## tetragonal TiMo2 (I4/mmm, #139), using the WMo2 cell parameters
DFT (PBEsol) results
intrinsic resistivity at 300 K: 8.9 uOhm cm

## cubic La3ScN (Pm-3m, #221)
DFT (PBEsol) results
intrinsic resistivity at 300 K: 40.1 uOhm cm

## trigonal PdNiSn2 (P-3m1, #164)
DFT (PBEsol) results
intrinsic resistivity at 300 K: 8.2 uOhm cm

## B2 ScAg (Pm-3m, #221)
DFT (PBEsol) results
intrinsic resistivity at 300 K: 21.4 uOhm cm

## NiAs-type PtSn, -3.6% (0001) biaxial strain, out-of-plane dimension fixed
DFT (PBEsol) results
intrinsic resistivity at 300 K: 7.7 uOhm cm

## hexagonal MoRh3 (P-6m2, #187)
DFT (PBEsol) results
intrinsic resistivity at 300 K: 15.1 uOhm cm

## C15 CaNi2
DFT (PBEsol) results
intrinsic resistivity at 300 K: 23.4 uOhm cm

## cubic LaB6 (Pm-3m, #221), biaxially strained by -2.4% in the (001) plane
DFT (PBEsol) results
intrinsic resistivity at 300 K: 5.6 uOhm cm
experimental value: unstrained LaB6 (Pm-3m): resistivity = 15 μΩ cm (300 K)

## rock-salt LaS, pressurized to 1 GPa
r2SCAN meta-GGA results
intrinsic resistivity at 300 K: 17.3 uOhm cm
experimental value: LaS (cubic, Fm-3m) at ambient pressure: resistivity = 25 μΩ cm

## cubic Nb (Im-3m, #229), pressurized to 3 GPa
DFT (PBEsol) results
intrinsic resistivity at 300 K: 15.6 uOhm cm
experimental value: Nb (Im-3m) at ambient pressure: resistivity = 12.5 μΩ cm (standard conditions)

## VNbN2 (P-6m2), on the lattice of HfNbN2
DFT (PBEsol) results
intrinsic resistivity at 300 K: 41.1 uOhm cm

## orthorhombic OsB2 (Pmmn), +2.4% biaxial strain in the (010) plane, other dimensions held
DFT (PBEsol) results
intrinsic resistivity at 300 K: 28.5 uOhm cm
experimental value: unstrained OsB2 (orthorhombic, Pmmn): resistivity = 36 μΩ cm (ceramic, 300 K, four-probe ac resistivity)

## fcc Cu, biaxially strained by -0.8% in the (001) plane
DFT (PBEsol) results
intrinsic resistivity at 300 K: 1.7 uOhm cm
experimental value: unstrained Cu (fcc, Fm-3m): resistivity = 1.7 μΩ cm (293 K)

## MoVC2 (P-3m1)
r2SCAN meta-GGA results
intrinsic resistivity at 300 K: 45.9 uOhm cm

## VNbCN (P3m1)
DFT (PBEsol) results
intrinsic resistivity at 300 K: 22.4 uOhm cm

## hexagonal close-packed Li
r2SCAN meta-GGA results
intrinsic resistivity at 300 K: 9.1 uOhm cm
experimental value: Li (Im-3m): resistivity = 8.55 μΩ cm (DC)